Simulation summary

lead strontium platinum oxide (PbSrPt2O6) [P-6m2] | hybrid DFT (HSE06) | calculated band gap 2.42 eV
alpha-PbO2-type titanium dioxide, biaxially strained by -2.4% in the (010) plane | GFN1-xTB (tight binding) | atomic volume 8.9 Å³ per atom; vs measured: unstrained TiO2 (P42/mnm): volume = 10.39 Å³/atom (300 K, diffraction)
thortveitite-type In2Ge2O7 [C2/m] | DFT (PBEsol) | smallest first-neighbour distance of indium 2.124 Å | longest In–neighbour distance in the first coordination sphere 2.213 Å
Mg2AsI [R3m] | DFT (PBE) (remark: doubtful: it includes the strain energy of another functional's geometry) | formation energy from the elements -0.65 eV/atom
Ga2PSb [P3m1], fixed Ga2AsSb cell | LDA (VWN) | total density of states (TDOS) at E_F 0.081 states/eV per atom
InB6P2Sb5 [R3m] | DFT (PBEsol) | atomic volume 18.0 Å³ per atom
zirconium hafnium oxide (ZrHfO4) [P-4m2], biaxially strained by -1% in the (001) plane | PET-MAD-S 1.6 (machine-learned potential) | strain energy per atom 4.175 meV atom⁻¹ | average in-plane stress (σ_xx + σ_yy)/2 (tensile > 0) -6.050 GPa
intermetallic CoAg [Cmmm] | DFT (PBE) | atomic volume 14.7 Å³ per atom
VPt2Se4Te2 [P-3m1] | PBE+D3(BJ) | net magnetization 0.16 μ_B/atom
yttrium niobate (YNbO4) [Cmmm] | mBJ | hole eff. mass (directional harmonic avg.) 2.748 m0
HgZnSSe [R3m], +2% biaxial strain in the (0001) plane | Stillinger-Weber (force field) | atomic volume 24.3 Å³ per atom
zinc blende ZnSe [F-43m], (111) in-plane biaxial strain of +2%, no out-of-plane cell relaxation | GLLB-SC | calculated lowest direct bandgap 1.801 eV; vs measured: unstrained ZnSe (F-43m): band gap = 2.7 eV (bulk)
calcium zinc oxide (Ca3ZnO4) [Pm-3m] | LDA (VWN) (remark: doubtful) | hole eff. mass (directional harmonic avg.) 1.063 m0
AsTaO4 [Cmmm], under 3 GPa | DFT-LDA | calculated band gap 0.82 eV
manganese iodide (MnI2) [P-3m1], under 2 GPa | DFT-LDA (remark: not the ground state) | atomic volume 29.0 Å³ per atom
gallium aluminum sulfide (Ga5Al3S8) [P3m1] | DFT-LDA | conduction-band effective mass 0.60 m0